PET-OMat-S (machine-learned potential) gives thiospinel Cr2FeS4 (-1.5% biaxial strain in the (001) plane) (remark: not the ground state) an energy relative to the unstrained cell of 3.008 meV/atom and a mean in-plane stress, positive in tension of -1.840 GPa. DFT (LDA) predicts that cobalt palladium nickel silicide (CoPd3Ni2Si3) (space group #119) (remark: doubtful: it includes the strain energy of another functional's geometry) has a formation energy of -0.2 eV per atom. PET-MAD-S 1.6+D3(BJ) (machine-learned potential) gives calcium tungsten molybdenum oxide (Ca2WMoO8) (space group #5) (-3.6% uniaxial strain along [010], other dimensions held) an energy relative to the unstrained cell of 3.464 meV/atom and a uniaxial stress, positive in tension of -1.995 GPa. PBE+U gives GdLiSiO4 (space group #62) a net magnetic moment of 1.0 μB per atom. LAK predicts that iron tantalum oxide (FeTaO4) (space group #13) (remark: doubtful: it includes the strain energy of another functional's geometry) has a formation energy of -2.7 eV per atom. rigid-ion Morse (force field) predicts that Ruddlesden-Popper TiSr2O4 (space group #139) (+1% uniaxial strain along [100]) has an energy relative to the unstrained cell of 0.591 meV/atom and a uniaxial stress, positive in tension of 1.350 GPa. DFT-PBEsol predicts that the Ir-Co-Al compound IrCoAl2 (space group #225) (+2% uniaxial strain along [111]) has a lattice constant a of 5.869 Å, a density of 10.03 g/cm³, a mean distance to the nearest neighbour of 2.525 Å, a shortest distance from Al to its first shell of neighbours of 2.523 Å, a longest distance from Al to its first shell of neighbours of 2.595 Å and a mean transverse strain of -0.478 %. RPBE gives zirconium oxide (ZrO2) (space group #137) (+1.2% uniaxial strain along [001]) a lowest optical phonon at the zone centre (negative if imaginary) of 25.74 cm⁻¹. DFT (LDA) gives cubic TiPbO3 a calculated band gap of 1.6 eV. RPBE predicts that CuAu-ordered Ga2AsSb (space group P-4m2) has a formation energy of -0.3 eV per atom. MACE-MPA-0 (machine-learned potential) predicts that iridium nickel silicide (IrNiSi4) (space group #123) has a formation energy of -0.4 eV per atom. DFT-PBE predicts that a 2D sheet of GeSe (remark: doubtful: the k-points may have missed a band edge, or a crossing of bands) has a calculated smallest direct gap of 1.017 eV. SevenNet-l3i5 (machine-learned potential) gives scandium lead tin oxide (Sc2PbSnO6) (space group #123) a formation energy of -1.2 eV per atom. PBE+D3(BJ) predicts that SnHfS2Se2 (space group P-3m1) has a formation energy of -0.9 eV per atom. DFT-PBEsol predicts that AgCuAl2Se4 (space group I-4) (on the lattice of AgCuGa2Se4) has a mean distance to the nearest neighbour of 2.437 Å and a mean distance from the Al site to its 4 nearest neighbours of 2.417 Å. DFT-PBE predicts that SiC (space group #44) has a volume of 11 Å³ per atom. In the lab, SiC (R3m) shows a volume of 10.33 Å³/atom (diffraction). TPSS predicts that ellisite (Tl3AsS3) (space group #160) has a calculated band gap of 1.0 eV. PBE+D3(BJ) predicts that NbPCl (space group #187) has a density of states within about 0.4 eV of the Fermi level of 0.646 states/eV per atom. DFT (LDA) gives antiferrodistortive TiSrO3 (+2% uniaxial strain along [001], other dimensions held) an energy relative to the unstrained cell of 5.108 meV/atom and a uniaxial stress, positive in tension of 6.854 GPa. rev-vdW-DF2 gives rutile SnO2 (space group P42/mnm) a volume of 12 Å³ per atom. Measurements on it find a volume of 11.92 Å³/atom (diffraction). DFT (LDA) predicts that NiSnTa2O8 (space group C2/m) (remark: doubtful) has a mean electron effective mass of 3.24 electron masses. DFT-PBEsol predicts that B4N3P (space group #8) (+1.5% biaxial strain in the (001) plane, other dimensions held) has a hole mass (harmonic mean over directions) of 0.358 m_e, an energy relative to the unstrained cell of 7.131 meV/atom and a mean in-plane stress, positive in tension of 10.31 GPa. revPBE gives potassium scandium hafnium oxide (KScHf2O6) (space group #38) a calculated smallest direct gap of 3.627 eV. DFT (LDA) gives a 2D sheet of zinc lead oxide (ZnPbO2) a lowest optical phonon at the zone centre (negative if imaginary) of 138.1 cm⁻¹. DFT-PBE predicts that Cu2Mg Laves phase has a formation energy of -0.2 eV per atom. Measurements on Cu2Mg (Fd-3m) find a formation enthalpy of -34.79 kJ/mol (powder, solution calorimetry in liquid aluminium). DFT-r2SCAN predicts that FeLaPS (space group #129) (remark: doubtful: it includes the strain energy of another functional's geometry) has a formation energy of -1.1 eV per atom. PW91 gives GeSi2 (space group #164) a lowest optical phonon at the zone centre (negative if imaginary) of 79.87 cm⁻¹. DFT-PBE predicts that Ni2SeS (space group P-6m2) has a formation energy of -0.2 eV per atom. DFT-PBEsol gives vanadium zirconium nitride (V4ZrN5) (space group #166) a calculated band gap of 0.0 eV. PBE0@PBE gives Sn2Ge2SeS2Te (space group Pm) a calculated smallest direct gap of 1.570 eV. DFT-r2SCAN predicts that SnAs2Se4 (space group #119) has a density of 5.681 g/cm³, a mean distance to the nearest neighbour of 2.687 Å, a lattice constant a of 5.567 Å, a lattice constant c of 11.03 Å and a mean distance from the As site to its 6 nearest neighbours of 2.747 Å. DFT-PBEsol gives hexagonal CrTe (+2% biaxial strain in the (0001) plane) (remark: not the ground state) a net magnetic moment of 0.0 μB per atom. Experimentally, unstrained CrTe (P63/mmc) has a saturation moment per atom of 1.25 μB.